Computed values

* WMoS<sub>2</sub>Se<sub>2</sub> in Pm, no. 6, ε<sub>biax</sub> = +3% in the (001) plane, all other strains zero: r2SCAN+D3(BJ) energy relative to the unstrained cell 26.64 meV/atom, mean in-plane stress, positive in tension 7.139 GPa
* HfPtSe<sub>3</sub>Te in P3m1, no. 156, (0001)-plane biaxial strain: -2%: optB88-vdW (remark: doubtful: the gap is so narrow that the bands may be crossed or inverted) calculated band gap 0.1 eV
* GeCP<sub>2</sub>H<sub>5</sub>I<sub>3</sub> in Amm2, no. 38: PBE lowest optical phonon at the zone centre (negative if imaginary) -745.2 cm⁻¹
* NaLi<sub>2</sub>Bi<sub>3</sub>S<sub>6</sub> in C2/m, no. 12, (010)-plane biaxial strain: +1.5%: PBE+D4 calculated smallest direct gap 1.428 eV
* NbW in Cmmm, no. 65: PBE volume 17 Å³/atom
* AuGaSeTe in P4/mmm, no. 123: PBE lowest optical phonon at the zone centre (negative if imaginary) -60.99 cm⁻¹
* Bi in C2/m: r²SCAN density of states within about 0.2 eV of the Fermi level 0.515 states/eV per atom
* SnZnO<sub>2</sub> in P4mm, no. 99: PBE+D3(BJ) formation energy -1.1 eV/atom
* CuO in P4<sub>2</sub>/mmc, no. 131: PBE lattice constant a 2.952 Å, lattice constant c 5.161 Å, density 5.873 g/cm³, mean distance to the nearest neighbour 1.960 Å, shortest distance from O to its first shell of neighbours 1.960 Å, longest distance from O to its first shell of neighbours 1.960 Å [experiment: CuO (tenorite, C2/c): density = 6.4 g/cm³]
* Sn<sub>2</sub>GeSi<sub>3</sub>N<sub>8</sub> in Pm, no. 6, -1.2% strain applied along the [001] axis: PBE volume 13 Å³/atom
* ZnSiCl<sub>6</sub> in R-3, no. 148: WC electron effective mass 0.52 m_e
* NiWO<sub>4</sub> in P2/c, no. 13, spin-polarized, FM: PBE formation energy -1.7 eV/atom [experiment: NiWO4 (P2/c): formation enthalpy = -270.9 kcal/mol (298 K)]
* TaSbCl in P3m1, no. 156: PBE+D3(BJ) density of states within about 0.2 eV of the Fermi level 0.427 states/eV per atom, mean Fermi velocity 5.290 10⁵ m/s
* ordered Ge<sub>0.4</sub>Si<sub>0.6</sub> in C2/m, no. 12, (001)-plane biaxial strain: -2%: Tersoff (force field) volume 20 Å³/atom
* ordered ZrS<sub>1.75</sub>Se<sub>0.25</sub> in R3m, no. 160: PET-MAD-S 1.6 (machine-learned potential) bulk modulus 43 GPa
* ordered GaP<sub>0.5</sub>As<sub>0.5</sub> in R3m, no. 160: GFN1-xTB (tight binding) shear modulus (Hill average) 33.65 GPa, Young's modulus (Hill average) 85.57 GPa, elastic constant C11 112.5 GPa, elastic constant C12 41.01 GPa, elastic constant C13 33.25 GPa, elastic constant C33 121.6 GPa
* ordered AlAs<sub>0.8</sub>Sb<sub>0.2</sub> in I-4m2, no. 119, (001)-plane biaxial strain: +0.5%: GFN1-xTB (tight binding) energy relative to the unstrained cell 0.251 meV/atom, mean in-plane stress, positive in tension 0.355 GPa
* CdZnSeTe in P3m1, no. 156: PET-OMAD-S (machine-learned potential) (remark: without LO-TO splitting) highest zone-center phonon 183 cm-1
* TiNbGeSi3 in C222: PBEsol formation energy -0.6 eV/atom
* Hf<sub>2</sub>NbTiO<sub>8</sub> in P-42m, no. 111, +0.8% strain applied along the [001] axis: PBE magnetic moment 0.1 μB/atom
* LaPdGa<sub>6</sub> in P4/mmm, no. 123, (110)-plane biaxial strain: -1.2%: r²SCAN density of states within about 0.2 eV of the Fermi level 0.285 states/eV per atom
* lanthanum chromium oxide in R-3c: PBE lattice constant a 5.551 Å, lattice constant c 13.30 Å, density 6.704 g/cm³, mean distance to the nearest neighbour 2.069 Å [experiment: a = 5.53, c = 13.354 Å (diffraction); LaCrO3 (perovskite, Pnma): density = 6.74 g/cm³]
* CsPbI<sub>2</sub>Br in Pmmm, no. 47, relaxed from Pmmm: PBEsol lattice constant a 4.541 Å, lattice constant b 5.804 Å, lattice constant c 8.310 Å, density 5.109 g/cm³, mean distance to the nearest neighbour 3.275 Å, shortest distance from Pb to another atom 2.902 Å
* AlBa<sub>2</sub>NbO<sub>6</sub> in P4/mmm, no. 123: MACE-MPA-0 (machine-learned potential) volume 13 Å³/atom
* ZrSnS<sub>4</sub>, 2D slab: HSE06@PBE calculated band gap 1.2 eV
* ZrSSe in P3m1: PBE+D3(BJ) lattice constant a 3.686 Å, lattice constant c 5.887 Å, density 4.850 g/cm³, mean distance to the nearest neighbour 2.598 Å
* W2Mo2Se3Te5 in P3m1: optB88-vdW calculated band gap 0.4 eV
* tetragonal BaTiO<sub>3</sub> in P4mm, no. 99, +1% strain along [001], no Poisson relaxation: PBE (remark: doubtful) hole mass (harmonic mean over directions) 1.296 m_e
* Pd<sub>3</sub>Si<sub>2</sub> in P-6m2, no. 187: WC (remark: doubtful: it includes the strain energy of another functional's geometry) formation energy -0.4 eV/atom
* HfZrNbN3 in P-3m1, P-3m1 order with 33% unlike pairs: PET-OMat-S (machine-learned potential) volume 12 Å³/atom
* Hg<sub>4</sub>Zn<sub>4</sub>S<sub>3</sub>Te<sub>5</sub> in P3m1, no. 156: PBEsol lattice constant a 4.258 Å, lattice constant c 28.25 Å, density 6.729 g/cm³, mean distance to the nearest neighbour 2.557 Å, shortest distance from Hg to its first shell of neighbours 2.514 Å, longest distance from Hg to its first shell of neighbours 2.801 Å
* ordered Ge<sub>0.5</sub>Si<sub>2.5</sub>N<sub>4</sub> in Pm, no. 6, +3% strain applied along the [010] axis: PBE (remark: without LO-TO splitting) highest zone-center phonon 997 cm-1